According to r²SCAN, CuInSe2 [Ima2] (Ima2 order) has a volume per atom of 24.6 Å^3/atom. As measured, CuInSe2 (I-42d) has a volume of 24.24 Å³/atom (diffraction).

According to HSE12, tetragonal WRu8 [I4/mmm, #139] has a volume per atom of 13.5 Å^3/atom.

According to GGA-PBEsol, monoclinic HgZnSeTe [Cc, #9] has a volume per atom of 28.1 Å^3/atom.

According to r²SCAN, monoclinic AgInSn [C2/m, #12] ([001] axis strained uniaxially by -1%) has a volume per atom of 24.8 Å^3/atom.

At the TPSS level, L12 PtNi3 [Pm-3m] shows a volume per atom of 11.9 Å^3/atom.

According to EAM (force field), orthorhombic Ti2Cu7 [Fmmm, #69] has a volume per atom of 13.3 Å^3/atom.

According to GGA-PBEsol, Mo6Al7 [R-3m] (-2% uniaxial strain along [0001]) has a volume per atom of 14.5 Å^3/atom.

According to rev-vdW-DF2, monoclinic Sn2S3Se [C2/m, #12] (remark: doubtful: it relaxed to a cell whose proportions differ from the given one's by over 8%) has a volume per atom of 23.9 Å^3/atom.

According to rev-vdW-DF2, monoclinic Mo2ReSSe5 [Cm, #8] has a volume per atom of 19.8 Å^3/atom.

At the PET-OMat-S (machine-learned potential) level, rhombohedral Ag6Sn [R-3m, #166] shows a volume per atom of 18.8 Å^3/atom.

According to PET-OMat-S+D3(BJ) (machine-learned potential), AlBrI2 [P-1] (at 2 GPa) has a volume per atom of 33.0 Å^3/atom.

According to r²SCAN+rVV10, Ge2Te [Cmcm] has a volume per atom of 27.8 Å^3/atom.

According to PET-OMat-S (machine-learned potential), MnMoP2 [P63/mmc] has a volume per atom of 13.5 Å^3/atom.

According to PET-OMAD-S (machine-learned potential), Cs2GeCl5Br [I4mm] has a volume per atom of 30.2 Å^3/atom.

According to PET-OMAD-S (machine-learned potential), Ta2SnO6 [C2/c] has a volume per atom of 12.9 Å^3/atom. Experiment gives Ta2SnO6 (Cc) a volume of 12.85 Å³/atom (diffraction).

According to HSE06, monoclinic YAgSSe [P2_1, #4] has a volume per atom of 23.2 Å^3/atom.

At the SevenNet-0 (machine-learned potential) level, orthorhombic ScTaO4 [Cmmm, #65] ([010] axis strained uniaxially by -1%) shows a volume per atom of 12.2 Å^3/atom.

According to PET-OMat-S (machine-learned potential), trigonal NiAuAgIn2 [P3m1, #156] ([11-20] axis strained uniaxially by -1%) has a volume per atom of 19.6 Å^3/atom.

At the GGA-PBEsol level, β-MgMoO4 [C2/m, #12] ([100] axis strained uniaxially by +4.5%) shows a volume per atom of 13.6 Å^3/atom. When unstrained MgMoO4 (C2/m) is measured, the volume is 13.23 Å³/atom (293 K, diffraction).

At the PET-OMat-S (machine-learned potential) level, SrMgIn2Ga2 [P-3m1] shows a volume per atom of 24.8 Å^3/atom.

According to EAM (force field), MgAu5Ag2 [I4/mmm] has a volume per atom of 17.2 Å^3/atom.

At the PET-MAD-S 1.6 (machine-learned potential) level, monoclinic In6N3As2Sb [Cm, #8] shows a volume per atom of 22.0 Å^3/atom.

According to GGA-PBEsol, Cr6PdGa [Pm-3] has a volume per atom of 12.0 Å^3/atom.

According to PET-MAD-S 1.6+D3(BJ) (machine-learned potential), rhombohedral Zr3TiS8 [R-3m, #166] (under an applied pressure of 3 GPa) has a volume per atom of 20.8 Å^3/atom.